First-principles data

1. Hf2 Zn1 (space group I4/mmm): HSE cell volume per atom 20 Å3/atom
2. Br4 Cl2 Cs2 Ge1 Sn1 (space group Cm), 1/1 superlattice: r²SCAN electron effective mass 0.17 m0
3. Cd4 Hg1 Mg1 Se4 Te2 (space group Pmn21), 2/2 superlattice: r²SCAN cell volume per atom 31 Å3/atom
4. La2Ir3NiAs2P2 (space group P-4m2), 1 + 1 superlattice: MS-PBEl D(E) averaged from about 0.4 eV below to about 0.4 eV above E_F 0.592 states/eV per atom
5. I6 K2 Ru1 (space group Fm-3m): r²SCAN maximum local spin moment 1.357 μ_B
6. Ag1 Au4 Sr1 (space group P-6m2): HSE calculated E_gap 0.0 eV
7. InGaP2 (space group P-421m), 2 + 2 superlattice: HSE electron effective mass 0.31 m0 [observed: InGaP2 (alloy, F-43m): electron mass 0.092 m_e (film, optically detected cyclotron resonance)]
8. Cu1 Ta1 Ti1 (space group P4/nmm): DFT-LDA (remark: doubtful: it includes the strain energy of another functional's geometry) formation energy per atom -0.1 eV atom⁻¹
9. C2 Ga1 Hf4 In1 (space group R-3m), 1/1 superlattice: HSE D(E) averaged from about 0.4 eV below to about 0.4 eV above E_F 0.219 states/eV per atom
10. Al5 Cu1 (space group P4/mmm): GGA-PBEsol cell volume per atom 15 Å3/atom
11. Co8 Cu2 Nb1 Ta1 (space group P-4m2), 2/2 superlattice: GGA-PBEsol 589 nm reflectivity 60.55 %, n(589 nm) 3.258, imaginary refractive index (589 nm) 3.861, n(193 nm) 0.984, imaginary refractive index (193 nm) 2.410
12. Co1 Ir3 Ni1 Pt1 (space group Pm), 1/1 superlattice: PET-OMat-S (machine-learned potential) compression modulus 263 GPa
13. Ni1 Pt1 Sc3 Ti1 (space group P4/mmm), 1/1 superlattice: GGA-PBEsol (remark: doubtful) cell volume per atom 17 Å3/atom
14. Ge2 Ni1 (space group Fm-3m): SevenNet-0 (machine-learned potential) cell volume per atom 16 Å3/atom
15. Hf4Co2NiPd (space group Pmm2), 1 + 1 superlattice: r²SCAN cell volume per atom 16 Å3/atom
16. Ba1 Si2 Sr1 Zn2 (space group P4mm): GGA-PBEsol D(E) averaged from about 0.4 eV below to about 0.4 eV above E_F 0.189 states/eV per atom
17. Ag3 Cu3 Ti2 (space group P21/m), 2/2 superlattice: r²SCAN formation energy per atom 0.1 eV atom⁻¹
18. Pd3Pt3Cu4 (space group P2/m), 1 + 1 superlattice: MACE-MPA-0 (machine-learned potential) compression modulus 174 GPa
19. Al1 Pd2 Sr1 (space group Pmmn): MACE-MPA-0 (machine-learned potential) cell volume per atom 23 Å3/atom
20. Cs2 H2 Pt1 (space group I4/mmm): r²SCAN formation energy per atom -0.4 eV atom⁻¹
21. perovskite-type RbNbO3 (space group Amm2): GGA-PBEsol electron effective mass 0.55 m0
22. Au1 Co1 Cu1 Sn1 (space group Pmmm): r²SCAN calculated density 12.30 g/cm³, mean nearest-neighbor separation 2.671 Å, a-axis length 3.652 Å, length of lattice vector b 3.898 Å, unit-cell parameter c 4.156 Å
23. Pb3SnSeSTe2 (space group Pm), 2 + 2 superlattice: r2SCAN+rVV10 (remark: doubtful: the cells may differ in a second way, such as a distortion that only some of them made, so their differences needn't come from the stated change) median optical excitation energy 2.488 eV
24. Ba1 Li2 O2 (space group I41/amd): r²SCAN formation energy per atom -2.2 eV atom⁻¹
25. Pt1 Si2 Zr1 (space group Cmcm): HSEsol D(E) averaged from about 0.4 eV below to about 0.4 eV above E_F 0.183 states/eV per atom
26. Ge1 Mg2 Sn1 Sr1 (space group I4mm), 1/1 superlattice: vdW-DF-cx (remark: doubtful: it includes the strain energy of another functional's geometry) formation energy per atom -0.5 eV atom⁻¹
27. Ca1 Ge1 N1 (space group P4/nmm): r²SCAN elastic stiffness constant C33 292.2 GPa, elastic stiffness constant C44 52.06 GPa, Hill-averaged Poisson ratio 0.238, v_L (polycrystal) 6.106 km s⁻¹, polycrystalline transverse sound velocity 3.581 km s⁻¹, Debye temperature from elastic constants 470.4 K
28. WC-type MoN (space group P-6m2): TPSS D(E) averaged from about 0.4 eV below to about 0.4 eV above E_F 0.580 states/eV per atom
29. As2 Mg2 P1 Sb1 Sn2 (space group P1), 2/2 superlattice: r²SCAN hole effective mass (harmonic mean over directions) 0.193 m0
30. Mg3Cd3Se2Te4 (space group Cm): HSE calculated density 4.676 g/cm³, mean nearest-neighbor separation 2.711 Å, a-axis length 19.41 Å, length of lattice vector b 4.509 Å, unit-cell parameter c 9.000 Å, conventional unit-cell parameter β 103.4 deg
31. Cu5 Ni5 Ti2 (space group Pmmm), 1/1 superlattice: r²SCAN cell volume per atom 12 Å3/atom
32. Co2 Fe1 Ir4 Mn1 (space group Pmmm), 1/1 superlattice: SevenNet-0 (machine-learned potential) formation energy per atom 0.0 eV atom⁻¹